Computed values

formula	space group	case	method	remark	result	lab value
Mg3Cd2Zn3S8	Pm	neutral Mg vacancy (site 1 of 3), 32-atom cell, from the pure elements	MACE-MPA-0 (machine-learned potential)	-	formation energy E$_f$ 5.00 eV	-
Ag$_2$Se$_4$TiZn	C2, #5	-	DFT (PBEsol)	-	average volume per atom 24.2 Å3/atom	-
β-P$_2$W	-	Au$_{W}$, substituted fraction x = 1/12	HSE06 hybrid DFT	-	substitutional energy 3.89 eV	-
NiAs-type IrSb	-	(11$\bar{2}$0) facet, 6.0 Å thick film	HSE06 hybrid DFT	-	work function Φ 4.96 eV	-
Sc3ZnAl3Si2	P-62m	-	DFT (PBEsol)	-	electronic DOS in a window of about ±0.4 eV centered on the Fermi energy 0.486 states/eV per atom	-
BaF$_6$InV	P3m1, #156	-	optB88-vdW	-	largest atomic spin magnetic moment 1.807 μB	-
FrMnBr3	P63/mmc	-	HSE06 hybrid DFT	not the ground state	calculated bandgap 3.93 eV	-
Rb5H3Cl2	C2/m	(010) surface, 8.7 Å film	DFT (PBEsol)	doubtful: the cells may differ in a second way, such as a distortion that only some of them made, so their differences needn't come from the stated change	electron affinity (EA) 0.79 eV	-
Sc3SiN	P4/mbm	(100) surface, 12.1 Å film	DFT-LDA	-	work function Φ 2.68 eV	-
Mo$_4$Ta$_2$TiW$_2$	C2/m, #12	(100) facet, 12.8 Å thick film	r2SCAN+SOC	-	work function Φ 4.27 eV	-
B$_6$CLi	Amm2, #38	neutral V$_{B}$ (site 2 of 5), 64 atoms per supercell	DFT (PBEsol)	doubtful: the moment doesn't fit the electron count, so bands are partly filled on this k-mesh	net spin magnetic moment per cell 0.853 μB; largest atomic spin magnetic moment 0.156 μB	-
RbCrO3Cl	P21/c	neutral Li interstitial, 24-atom cell	WC	-	net spin magnetic moment per cell 1 μB; largest atomic spin magnetic moment 0.409 μB	-
MgCdZnSe3	Imm2	(010) surface, 8.3 Å film	HISS	-	electron affinity (EA) 3.59 eV	-
CdMgS$_6$Zn$_4$	R3m, #160	neutral V$_{Cd}$, 48-atom supercell, elemental reference states	HSE06 hybrid DFT	doubtful: it includes the strain energy of another functional's geometry	formation energy E$_f$ 4.77 eV	-
AlB$_2$Fe$_2$ MAB phase	-	-	MACE-MPA-0 (machine-learned potential)	-	average volume per atom 8.6 Å3/atom	volume 9.28 Å³/atom (diffraction)
Ir$_3$Ni$_4$	I4/mmm, #139	-	DFT (PBEsol)	-	electronic DOS in a window of about ±0.4 eV centered on the Fermi energy 1.538 states/eV per atom	-
AuSbSn$_3$	P2$_1$/c, #14	-	r2SCAN meta-GGA	-	length of lattice vector a 10.33 angstrom; b lattice parameter 4.466 angstrom; lattice parameter c 12.46 angstrom; density 8.007 g/cc; mean nearest-neighbor separation 2.769 angstrom; ∠(a, c) of the conventional cell 103.2 °	-
Be$_3$Mg$_3$NiO$_8$	C2/m, #12	-	PBEsol+U	doubtful: the cell and its end members may not have kept one structure	ΔE$_{mix}$ vs. Fm$\bar{3}$m Mg$_6$NiO$_8$ and Fm$\bar{3}$m Be$_6$NiO$_8$ 111.3 meV atom⁻¹	-
ScSb5Se3Te6	Cm	sheet, 1 layer	MS1	doubtful: it includes the strain energy of another functional's geometry	E$_f$ -0.37 eV per atom	-
CuNiZr$_4$	P4/mcc, #124	(101) facet, 4.0 Å thick film	HISS+SOC	-	calculated bandgap 0.00 eV	-
ordered Mg$_{0.25}$Cd$_{0.5}$Hg$_{0.25}$S	P3m1, #156	neutral S$_{Hg}$, 32-atom supercell, elemental reference states	rSCAN	doubtful: it includes the strain energy of another functional's geometry	formation energy E$_f$ 1.70 eV	-
H$_4$NiRb$_2$	-	slab cut parallel to the (100) plane, ≈9-Å-thick layer, indices in the ordered crystal's lattice basis	LDA+U	-	calculated E$_g$^dir 2.465 eV	-
S$_2$Ti	I4$_1$/amd, #141	Au$_{Ti}$, substituted fraction x = 1/8	PET-MAD-S 1.6 (machine-learned potential)	-	substitutional energy 5.45 eV	-
Te$_2$VZr$_6$	P$\bar{6}$2m, #189	-	r2SCAN+SOC	-	electronic DOS in a window of about ±0.4 eV centered on the Fermi energy 0.830 states/eV per atom	-
Sc5GeTe4	I4/m	(110) surface, 12.9 Å film	HSE06 hybrid DFT	-	electronic DOS in a window of about ±0.2 eV centered on the Fermi energy 0.495 states/eV per atom	-
Na2Li2SrP2	R-3m	-	HSE06 hybrid DFT	-	calculated largest gap near E$_F$ 1.779 eV; calculated ε(lowest unoccupied) − ε(highest occupied) 1.779 eV	-
Cs$_3$K$_4$S$_4$Tl	Pm, #6	-	r2SCAN meta-GGA	doubtful: the cell and its end members may not have kept one structure	ΔE$_{mix}$ vs. Pnma CsKS and Pnma TlKS 22.17 meV atom⁻¹	-
Br$_2$Li$_4$NNa	R$\bar{3}$m, #166	-	SCAN	-	calculated largest gap near E$_F$ 2.081 eV; calculated ε(lowest unoccupied) − ε(highest occupied) 2.081 eV	-
triclinic CaGe$_2$O$_5$	-	W$_{Ge}$ (site 2 of 3), substituted fraction x = 1/12	r2SCAN+rVV10	-	substitutional energy 0.26 eV	-
Cu$_2$In$_3$Mg$_3$Rh	-	slab cut parallel to the (10$\bar{1}$0) plane, thickness ≈ 13 Å, indices referred to the ordered cell, Hg substituted for the outermost In	vdW-DF3-opt2	-	electronic DOS in a window of about ±0.2 eV centered on the Fermi energy 0.425 states/eV per atom	-
AgCuAl2S4	I-42m	(100) surface, 10.6 Å film	r2SCAN meta-GGA	-	ionization energy 6.04 eV	-
Pt$_2$Se$_8$SnV	C2/m, #12	-	DFT-LDA	-	magnetic moment per atom 0.12 Bohr magnetons per atom	-